{"formula": "Sn2GeSi", "sg": "Pmm2", "xc": "DFT-PBE", "a-axis lattice constant [angstrom]": 4.285, "b-axis lattice constant [angstrom]": 4.346, "cell parameter along the c axis [angstrom]": 6.191, "D_calc [g/cm3]": 4.871, "⟨dNN⟩ [angstrom]": 2.586, "minimum first-shell coordination distance d_min of Ge [angstrom]": 2.517}
{"formula": "GeSi6C7", "sg": "R3m", "case": "at a pressure of 1.5 GPa", "xc": "vdW-DF-cx", "mean density of states in a window of roughly ±0.4 eV centred on EF [states/eV per atom]": 0.203}
{"formula": "α-quartz silicon dioxide", "measured": "shear modulus = 44.3 GPa (295 K, Voigt-Reuss-Hill average of measured elastic constants), Young's modulus = 76 GPa (quartz, single crystal, whisker, along whisker axis), Poisson's ratio = 0.08 (α-quartz, isotropic average), longitudinal speed of sound = 5.74 km/s (quartz, single crystal, natural), transverse speed of sound = 4.09 km/s (295 K, Voigt-Reuss-Hill average of measured elastic constants)", "xc": "MACE-MPA-0 (machine-learned potential)", "polycrystalline shear modulus in the Voigt-Reuss-Hill approximation [GPa]": 42.49, "polycrystalline Young's modulus (Hill) [GPa]": 90.66, "energy difference ΔE with respect to the P3221 phase [meV per atom]": 0.00, "ν (Hill average)": 0.067, "longitudinal wave velocity of the polycrystalline aggregate [km s⁻¹]": 6.067, "polycrystalline shear wave velocity [km s⁻¹]": 4.133}
{"formula": "Pb2SbTaO6", "sg": "Amm2", "xc": "DFT-PBE", "formation energy per atom [eV per atom]": -1.71}
{"formula": "lonsdaleite-type elemental tin", "measured": "Sn (I41/amd): Poisson's ratio = 0.36, longitudinal speed of sound = 3.32 km/s (293 K, isotropic solid), transverse speed of sound = 1.67 km/s (298 K); Sn (body-centred tetragonal, I41/amd): Vickers hardness = 5.2 kgf/mm²", "xc": "DFT-PBE", "stiffness matrix element C33 [GPa]": 75.49, "stiffness matrix element C44 [GPa]": 17.60, "ν (Hill average)": 0.243, "empirically estimated Vickers hardness [GPa]": 3.228, "longitudinal wave velocity of the polycrystalline aggregate [km s⁻¹]": 3.453, "polycrystalline shear wave velocity [km s⁻¹]": 2.011}
{"formula": "Ti2W3Cu", "sg": "C2", "case": "at 6 GPa", "xc": "DFT-PBEsol", "a-axis lattice constant [angstrom]": 5.092, "b-axis lattice constant [angstrom]": 7.990, "cell parameter along the c axis [angstrom]": 4.941, "D_calc [g/cm3]": 13.22, "⟨dNN⟩ [angstrom]": 2.606, "minimum first-shell coordination distance d_min of W [angstrom]": 2.598}
{"formula": "PZT 60/40", "sg": "R3m", "case": "-2.4% biaxial strain parallel to (0001)", "xc": "DFT-PBE", "conduction-band effective mass [m0]": 1.73}
{"formula": "Au5Ag2", "sg": "R-3m", "case": "+1.5% biaxial strain in the (0001) plane", "xc": "DFT-PBE", "strain perpendicular to the (0001) plane [%]": -1.621}